double perovskite Ba2ScNbO6: theory against experiment

Lattice constant a
- expt.: 8.234 Å (X-ray powder diffraction)
- calculated, DFT-LDA: 8.146 Å
- calculated, GGA-PBEsol: 8.191 Å
- calculated, r²SCAN: 8.238 Å
- calculated, GGA-PBE: 8.308 Å
- calculated, HSE: 8.213 Å